r-TiAl₂, -1.6% equibiaxial strain in (100) / r²SCAN / volume 15 Å³ per atom [experiment: unstrained TiAl2 (Cmmm): volume 16.09 Å³/atom (diffraction)]
orthorhombic YAuSnS₃ (space group No. 63), -0.75% equibiaxial strain in (001) / PET-MAD-S 1.6+D3(BJ) (machine-learned potential) / volume 24 Å³ per atom
tetragonal VCo₆Ge (space group No. 123), -1% equibiaxial strain in (001) / PBEsol / volume 11 Å³ per atom
orthorhombic Zr₂TiCo₂Si₃ (space group No. 36), -1% equibiaxial strain in (001) / PBEsol / volume 14 Å³ per atom